1. LiHgGaS3 (Cc, #9): HSE06 theoretical band gap 2.82 eV
2. SiC (Pnnm, #58): evGW0 theoretical band gap 3.70 eV; vs experiment: SiC (4H polytype, P63mc): band gap = 3.26 eV
3. NaBiSe2 (R-3m, #166): G0W0 with spin-orbit coupling theoretical band gap 1.29 eV
4. Si4Te5Se3 (P21/c, #14): HSE06 theoretical band gap 2.17 eV
5. HoWO4Cl (C2/m, #12): HSE06 (remark: 4f levels left out) theoretical band gap 4.46 eV
6. K2Au2TiTe4 (C222, #21): HSE06 theoretical band gap 1.27 eV
7. K2Li2SrNiAs2S2 (Pmma, #51): r²SCAN theoretical band gap 0.32 eV
8. CsPdSe (P21/c, #14): r²SCANh theoretical band gap 0.78 eV